Simulation summary

Calculations on K4O16V7 (#8) with r2SCAN+U (remark: the magnetic order is undecided) yield a maximum atomic magnetic moment μ_max of 1.44 Bohr magnetons, a magnetisation μ0M of 0.07 T and a magnetic energy difference ΔE = E_other − EFM (lowest-energy other order) of -3 meV per magnetic atom.
With r2SCAN, we obtain for AuCu3-type GdSn3 an incompressibility of 62 GPa.
Measurements on AlPO4 (P3121) find a density of 2.62 g/cm³ (berlinite (trigonal), from lattice parameters). Calculations on berlinite (AlPO4) (P3121) with r2SCAN yield a calculated density of 2.61 g/cm^3, an energy above the convex hull of competing phases of -81 meV per atom and a cohesive energy of 5.92 eV per atom.
With r2SCAN+rVV10, we obtain for Cl3CsMg (#194) a centroid of the occupied Cs p-projected density of states of -5.84 eV and a Cl p-band minimum minus Cs p-band maximum of 2.85 eV.
Calculations on BaLa2O4 (#194) with r2SCAN yield a volume of 18 Å3/atom.
Calculations on C4Na2O8Sn (#15) with r2SCAN yield a ΔHf of -1.5 eV per atom.
Calculations on Be2MoN4Zn (#121) with r2SCANh yield a net spin moment of 0.0 μB per atom.
Experiment gives CoGe2O7Sr2 (P-421m) a volume of 14.81 Å³/atom (diffraction). Calculations on melilite CoGe2O7Sr2 with r2SCAN yield a volume of 15 Å3/atom.
With r2SCAN, we obtain for EuP2Rh2 (#139) a G of 36 GPa and a Young's modulus of 94 GPa.
Calculations on B2F8NaRb (#155) with HSE06 yield a calculated smallest direct gap of 9.98 eV, a calculated density of 2.61 g/cm^3 and an energy above the convex hull of competing phases of 5 meV per atom.
With r2SCAN, we obtain for CeNi2Sb2 (#129) a volume of 20 Å3/atom.
Calculations on Br12Ge3Tl4 (#139) with HSEsol yield a ΔHf of -0.6 eV per atom.
Calculations on C4H2O2SCl2 (#15) with r2SCAN+D4 yield a ΔHf of -0.2 eV per atom.
Calculations on Ba8PdTe5O24 (C2/m) with r2SCAN yield a calculated bandgap energy of 0.0 eV.
Calculations on RbNaPtAs2 (Cmcm) with r2SCAN yield a ΔHf of -0.5 eV per atom.
Calculations on MnOsRu (#38) (double counting: fixed, kelvin: 600) with PBEsol+DMFT at 600 K with a fixed double counting, paramagnetic yield an Eg (DMFT, paramagnetic) of 0.0 eV, a DMFT mass enhancement of 1.7, a Sommerfeld coefficient γ per formula unit from DMFT of 13.0 mJ/(mol K²), a maximum single-axis long-lived local moment of the paramagnetic phase from DMFT of 1.0 Bohr magnetons and a maximum DMFT instantaneous local moment √⟨m_z²⟩ of 2.40 Bohr magnetons.
With r2SCAN+rVV10, we obtain for Cu4NiSe4Ti (#82) a G of 29 GPa and a Young's modulus of 78 GPa.
With r2SCAN, we obtain for CuSe2Ta (#186) a mass fraction released as Se in the first step of 5.6 %.
Calculations on PTe3V3 (#176) with r2SCAN yield a maximum atomic magnetic moment μ_max of 1.56 Bohr magnetons, a magnetisation μ0M of 0.00 T and a magnetic energy difference ΔE = E_other − EFM (lowest-energy other order) of -48.9 meV per magnetic atom.
Calculations on F5H3Na2 (#8) with the Bethe-Salpeter equation (on r2SCAN's bands) yield a S1 exciton binding energy (BSE) of 2.381 eV, a first bright exciton energy above S1 of 364 meV, an offset above S1 of the lowest singlet exciton that is not optically dark of 364 meV, a total oscillator strength density of the lowest-lying bright exciton of 1.94 per nm³, an oscillator strength of the first bright exciton along its strongest polarization direction of 5.8 per nm³ and an exciton singlet–triplet splitting of 193.0 meV.
With r2SCAN+rVV10, we obtain for B2F2O3Pb (#31) an incompressibility of 88 GPa.
With rev-vdW-DF2, we obtain for Ba4TlN2 (R-3m) a volume of 32 Å3/atom.
Calculations on F6KMo (#71) with r2SCAN+U yield a volume of 23 Å3/atom.
With PBE, we obtain for B6Co2Y (#65) a calculated density of 5.60 g/cm^3, an energy above the convex hull of competing phases of 55 meV per atom, a cohesive energy of 6.20 eV per atom and a density of states at the Fermi energy of 0.47 per eV per atom.